DFT results

Experiment gives unstrained CdS (P63mc) a volume of 25.12 Å³/atom (diffraction).
Q: What does PET-MAD-S 1.6+D3(BJ) (machine-learned potential) give for wurtzite CdS (-0.8% biaxial strain in the (0001) plane)?
A: The volume is 25 Å³/atom.